Calculated properties

Sn3TeS2Se3 in P3m1 | r2SCAN | density of states N(E) averaged over approximately EF ± 0.2 eV 0.141 states/eV per atom
VW3C4 in Amm2 | PBEsol | density of states N(E) averaged over approximately EF ± 0.2 eV 0.457 states/eV per atom | Hill-averaged shear modulus GH 239.1 GPa | E_VRH 592.0 GPa | Poisson's ratio νH in the Hill approximation 0.238 | polycrystalline longitudinal elastic wave velocity vl 7.176 km s⁻¹ | polycrystalline transverse sound velocity 4.207 km s⁻¹
ordered W0.25Mo0.75 in Cmmm | PBEsol | density of states N(E) averaged over approximately EF ± 0.2 eV 0.596 states/eV per atom | mean Fermi velocity ⟨vF⟩ 7.155 10⁵ m/s | intraband plasma frequency ωp (isotropic average) 8.263 eV | product of resistivity and electron mean free path, averaged over directions 6.517 10⁻¹⁶ Ω m²
W2V3 in I4/mmm | HSE06 | density of states N(E) averaged over approximately EF ± 0.2 eV 0.886 states/eV per atom
Ta2ZrWGe2 in I4mm | r2SCAN | density of states N(E) averaged over approximately EF ± 0.2 eV 0.521 states/eV per atom
Mn2AlB2 MAB phase in Cmmm, +3% biaxial strain in the (001) plane | HSE06 (remark: doubtful: it relaxed to a cell whose proportions differ from the given one's by over 8%) | density of states N(E) averaged over approximately EF ± 0.2 eV 0.236 states/eV per atom | spin polarization near EF -2.06 % | largest single-site spin moment (m_max) 3.370 μ_B | strain energy -247.6 meV atom⁻¹ | half-trace of the in-plane stress tensor (compression negative) 2.284 GPa; vs observed: unstrained Mn2AlB2 (Cmmm): ordered moment 0.71 μB (for Mn, 1.6 K, neutron powder diffraction)
Al2GaCo in Cmcm | HSE06 | density of states N(E) averaged over approximately EF ± 0.2 eV 0.225 states/eV per atom
Au5Ti in P-62m, on the lattice of ScAu5 | HSE06 (remark: doubtful: the average over energy may be far from the value at the Fermi level itself, and can even change the other way) | density of states N(E) averaged over approximately EF ± 0.2 eV 0.583 states/eV per atom
NbTaTi2N4 in I4/mmm | LDA | density of states N(E) averaged over approximately EF ± 0.2 eV 0.434 states/eV per atom
GaPt2Hf in P63/mmc, +0.75% biaxial strain in the (11-20) plane | SCAN | density of states N(E) averaged over approximately EF ± 0.2 eV 0.363 states/eV per atom
Pd3Cu in Pmm2 | r2SCAN | density of states N(E) averaged over approximately EF ± 0.2 eV 1.376 states/eV per atom | mean Fermi velocity ⟨vF⟩ 2.479 10⁵ m/s | Hill-averaged shear modulus GH 45.87 GPa | E_VRH 126.7 GPa | Poisson's ratio νH in the Hill approximation 0.381 | polycrystalline longitudinal elastic wave velocity vl 4.621 km s⁻¹
Ga2InN2As in Imm2, -0.75% biaxial strain in the (001) plane | r²SCAN+D4 | density of states N(E) averaged over approximately EF ± 0.2 eV 0.108 states/eV per atom